Calculated properties

PBEsol predicts that ordered PbS₀.₅Se₀.₅ [P3m1, #156] has a volume of 33 A^3/atom.
r2SCAN gives the Sc-Ni compound ScNi₂ [Fd3̄m, #227] a volume of 13 A^3/atom. Experiment gives ScNi2 (Fd-3m) a volume of 13.72 Å³/atom (diffraction).
MACE-MPA-0+D3(BJ) (machine-learned potential) gives Ga₂S₂Te [I4₁md, #109] (-1.2% biaxial strain in the (001) plane) an elastic strain energy of 1.634 meV per atom and a mean in-plane stress σ_∥ (positive = tensile) of -0.866 GPa.
PBE gives CsCl-type ruthenium aluminide (-1% uniaxial strain along [111]) a computed energy gap of 0.0 eV. When unstrained RuAl (Pm-3m) is measured, the band gap is 0 eV (metallic, no gap).
PBE gives stannite CuZn₂InSe₄ (at 1 GPa) (remark: without LO-TO splitting) a highest Γ-point phonon frequency of 213 cm⁻¹.
LDA gives TaTiN2 [P4/mmm] (+0.8% biaxial strain in the (001) plane) (remark: without LO-TO splitting) a highest Γ-point phonon frequency of 565 cm⁻¹.
PBE+D3(BJ) gives α-HgI2 [P42/nmc] (+1.2% biaxial strain in the (001) plane) (remark: without LO-TO splitting) a highest Γ-point phonon frequency of 128 cm⁻¹. Experimentally, unstrained HgI2 (red, P42/nmc) has a highest zone-centre phonon of 144 cm⁻¹ (single crystal, B1g mode; some weaker modes not observed, Raman).
LDA gives CsCl-type rhodium aluminide a c44 of 123.2 GPa, a Poisson's ratio from the Hill-averaged bulk and shear moduli of 0.301, a polycrystalline longitudinal elastic wave velocity v_l of 6.587 km s⁻¹, an aggregate shear-wave velocity V_S of 3.513 km s⁻¹ and a Debye temperature from elastic constants of 498.5 K.
HSE06 gives scandium gallium aluminum nitride (ScGa₂AlN₄) [P4̄2m, #111] (at 12 GPa) a computed energy gap of 4.3 eV.
SevenNet-0 (machine-learned potential) gives HfGeSi₂O₈ [Pm, #6] a shear modulus (VRH average) of 129.8 GPa and an E_VRH of 331.5 GPa.
optB86b-vdW gives WTi₃S₃Se₅ [Pm, #6] a computed energy gap of 0.0 eV.
PBE predicts that rutile hafnium oxide (remark: doubtful) has an enthalpy of formation of -3.4 eV/atom. Experimentally, HfO2 (phase not stated) has a formation enthalpy of -266 kcal/mol, or -3.84 eV/atom (298 K).